DFT results

body-centered cubic platinum / r2SCAN / V/N: 15.5 Å3/atom; vs measured: Pt (Fm-3m): volume 15.08 Å³/atom (diffraction)
triclinic Au13Ge2 (P-1) / r2SCAN / V/N: 18.2 Å3/atom
cubic CdCr4MnS8 (F-43m) / r2SCAN / V/N: 18.9 Å3/atom
trigonal OSc6Sn2 (P-3m1) / r2SCAN / V/N: 19.9 Å3/atom
tetragonal C2CsCu (P42/mmc) / r2SCAN / V/N: 28.0 Å3/atom
hexagonal Gd5OSn3 (P63/mcm) / r2SCAN / V/N: 25.1 Å3/atom
C6H9N5O4 (P-1) / r2SCAN+rVV10 / V/N: 8.9 Å3/atom; vs measured: volume 9.39 Å³/atom (298 K, diffraction)
tetragonal Cu2Hf2In (P4/mbm) / r2SCAN / V/N: 17.5 Å3/atom
tetragonal CaGe2Pt4 (P42/mnm) / r2SCAN / V/N: 17.3 Å3/atom
Ca2PtSn (P21/m) / r2SCAN / V/N: 27.3 Å3/atom
monoclinic Bi2LaRh (C2/c) / r2SCAN+rVV10 / V/N: 26.6 Å3/atom
tetragonal As3La4O2Sr2 (I4/mmm) / r2SCAN+rVV10 / V/N: 25.9 Å3/atom
triclinic C15H10ClNOS2 (P-1) / r2SCAN+rVV10 / V/N: 11.0 Å3/atom
monoclinic O6PTi2 (C2/m) / r2SCAN+U / V/N: 19.2 Å3/atom
orthorhombic SnTi2Zr (Cmcm) / r2SCAN / V/N: 20.1 Å3/atom
rhombohedral LuO13Pb4Sb3 (R3m) / r2SCAN / V/N: 14.5 Å3/atom
trigonal AcO6SbSn (P-31c) / r2SCAN / V/N: 15.0 Å3/atom
Y6GaAl5 (Cmmm) / r2SCAN / V/N: 23.2 Å3/atom
tetragonal Al2Au7Zn (I4/mmm) / r2SCAN / V/N: 17.7 Å3/atom
RbYTiS4 (P21/m) / r2SCAN+rVV10 / V/N: 26.6 Å3/atom
orthorhombic Ba2Cu4DyO8 (Cmmm) / r2SCAN / V/N: 13.4 Å3/atom
orthorhombic Bi2MnO8Rh (Cmmm) / r2SCAN / V/N: 12.1 Å3/atom
tetragonal AlGa4La2Zn3 (P-4m2) / r2SCAN / V/N: 19.6 Å3/atom
rhombohedral Cu3Sr (R-3m) / r2SCAN / V/N: 19.8 Å3/atom
orthorhombic GeHoSn (Cmcm) / r2SCAN / V/N: 23.3 Å3/atom
rhombohedral GaInMgO4 (R3m) / r2SCAN / V/N: 11.6 Å3/atom
La2Pd5Pt (Pbam) / r2SCAN / V/N: 18.6 Å3/atom
CoPd3 (P4/mmm) / r2SCAN / V/N: 14.1 Å3/atom
triclinic C5H9NO5Rh (P-1) / r2SCAN+rVV10 / V/N: 9.4 Å3/atom; vs measured: volume 9.78 Å³/atom (diffraction)
monoclinic RuSn2Sr (P21/m) / r2SCAN / V/N: 26.0 Å3/atom
orthorhombic PdRh5 (Cmmm) / r2SCAN / V/N: 13.9 Å3/atom
C12H14CuN4O5 (C2) / r2SCAN+rVV10 / V/N: 9.1 Å3/atom; vs measured: volume 9.43 Å³/atom (293 K, diffraction)